Simulation summary

PBEsol gives PbCrF4 (C2/m, no. 12) a volume of 16 Å³/atom.
rev-vdW-DF2 predicts that OsF6 (P-31m, no. 162) has a volume of 14 Å³/atom. When OsF6 (Pnma) is measured, the volume is 14.16 Å³/atom (diffraction).
r²SCAN predicts that Hf3Rh2PdAl3 (P-62m, no. 189) has a volume of 17 Å³/atom.
PET-OMat-S (machine-learned potential) predicts that Pt7In3 (C2/m, no. 12) (at p = 2.5 GPa) has a volume of 17 Å³/atom.
PBEsol predicts that RuPd2NiSi4 (Pm) has a volume of 13 Å³/atom.
PET-OMat-S (machine-learned potential) predicts that Pt2Al (Pnma) (+1% biaxial strain in the (100) plane) has a volume of 15 Å³/atom.
r²SCAN predicts that CrAl2Mo2C5 (R3m, no. 160) has a volume of 10 Å³/atom.
PBEsol gives TiTaRe3 (Fmm2) (-2.4% biaxial strain in the (001) plane) a volume of 15 Å³/atom.